DFT results

LDA run on Ga2Te5 (Cmc21, #36), +0.8% uniaxial strain along [100] finished: calculated direct gap Eg,dir = 0.730 eV [measured: Ga2Te5 (I4/m): smallest direct gap 1.36 eV (film, optical absorption corrected for scattering)]
HSE06 run on FeCo3 (P4/mmm) (remark: not the ground state) finished: density of electronic states g(E) within roughly 0.4 eV on either side of the Fermi level = 0.410 states/eV per atom, spin polarisation of the electronic states near the Fermi level = -15.30 %, maximum atom-resolved spin moment = 3.297 Bohr magnetons
WC run on Li2CoCrO4 (C2/m), +1% uniaxial strain along [001] finished: maximum atom-resolved spin moment = 2.480 Bohr magnetons
LAK run on cassiterite (O2Sn) finished: calculated direct gap Eg,dir = 1.928 eV [measured: band gap 3.6 eV (tetragonal)]